WC-type NbN [P-6m2] by AM05 → cell volume per atom 10.6 A^3/atom [lab value: volume = 10.44 Å³/atom (diffraction)]
Sr3PtO4 [I4/mmm, #139] by MACE-MPA-0 (machine-learned potential) → cell volume per atom 16.3 A^3/atom
ordered Mo0.75W0.25Se3 [P-1, #2] by PET-MAD-S 1.6 (machine-learned potential) → cell volume per atom 22.7 A^3/atom
CdZn4Se4Te [R3m], -0.8% biaxial strain in the (11-20) plane by SOGGA → cell volume per atom 24.0 A^3/atom
Cu2HfP2 [P-3m1], at 4 GPa by r²SCAN → cell volume per atom 14.8 A^3/atom
PbMgSSe [C2/m, #12] by HSE06 → cell volume per atom 29.0 A^3/atom
CdGeP2 chalcopyrite by r2SCAN-L → cell volume per atom 22.7 A^3/atom [lab value: volume = 22.15 Å³/atom (diffraction)]
La4Rh4PbSi3 [I4mm, #107] by PBEsol → cell volume per atom 21.6 A^3/atom
LuAsTe [P4/nmm, #129] by HSE06 → cell volume per atom 23.9 A^3/atom
ZrSe3 [P21/m, #11], -1% axial strain in the [010] direction by rVV10 → cell volume per atom 24.7 A^3/atom [lab value: unstrained ZrSe3 (P21/m): volume = 23.89 Å³/atom (diffraction)]
LaMo2Ga2C [P4/mmm, #123] by vdW-DF3-opt2 → cell volume per atom 17.1 A^3/atom
Cd3HgSb4As4 [R3m, #160], (0001) plane strained biaxially by +1.5% by r2SCAN+D3(BJ)+SOC → cell volume per atom 25.2 A^3/atom
Zr2CoNi [P21/m, #11], (001) plane strained biaxially by -0.5% by PBEsol → cell volume per atom 15.8 A^3/atom
Fr3AtI2Br3Cl3 [Cm, #8] by PBEsol → cell volume per atom 37.9 A^3/atom
Sc2S3 [R-3c] by MACE-MPA-0 (machine-learned potential) → cell volume per atom 21.3 A^3/atom
PdAuAgIn [I-4m2] by LDA → cell volume per atom 16.5 A^3/atom
Cu2CdSiS2Te2 [Fmm2, #42], pressurized to 2 GPa by MACE-MPA-0 (machine-learned potential) → cell volume per atom 23.3 A^3/atom
TiVGe [Ima2, #46] by MACE-MPA-0 (machine-learned potential) → cell volume per atom 15.2 A^3/atom
Ta2CSb [P63/mmc] by PBEsol → cell volume per atom 15.4 A^3/atom
ordered In0.25Ga0.75As [Pm, #6] by r²SCAN → cell volume per atom 24.1 A^3/atom
LaMgZn2 [Amm2] by HSE06 → cell volume per atom 24.0 A^3/atom
Ba2IrO4 [I4/mmm, #139] by HSE06 → cell volume per atom 15.1 A^3/atom
La2ZnGe [Fm-3m, #225] by SevenNet-l3i5 (machine-learned potential) → cell volume per atom 26.3 A^3/atom
NaCl-type InAs, (001) plane strained biaxially by +1% by HSE06 → cell volume per atom 23.3 A^3/atom [lab value: unstrained InAs (F-43m): volume = 27.79 Å³/atom (diffraction)]
AgInTe2 [I-42d], -1.6% biaxial strain in the (100) plane by r²SCAN → cell volume per atom 33.7 A^3/atom [lab value: unstrained AgInTe2 (I-42d): volume = 33.02 Å³/atom (diffraction)]
Ga2GeS [I-42d, #122], pressurized to 4 GPa by PET-OMat-S (machine-learned potential) → cell volume per atom 21.6 A^3/atom
Ba2MgIn3 [Cm, #8], pressurized to 0.5 GPa by rev-vdW-DF2 → cell volume per atom 32.9 A^3/atom
BaSrCd4N4 [C2/m, #12] by PBEsol (remark: doubtful: it relaxed to a cell whose proportions differ from the given one's by over 8%) → cell volume per atom 16.8 A^3/atom
LaMo2Si2C [P4/mmm, #123], +0.8% axial strain in the [110] direction by PET-OMAD-S (machine-learned potential) → cell volume per atom 16.0 A^3/atom
KBiF6 [P312] by HISS → cell volume per atom 20.8 A^3/atom [lab value: KBiF6 (P-4c2): volume = 17.33 Å³/atom (diffraction)]
Ag2Al2SSe3 [C2, #5] by PET-OMAD-S (machine-learned potential) → cell volume per atom 23.1 A^3/atom
ordered Ga0.75Al0.25N [R3m, #160] by r2SCAN+D3(BJ) → cell volume per atom 11.0 A^3/atom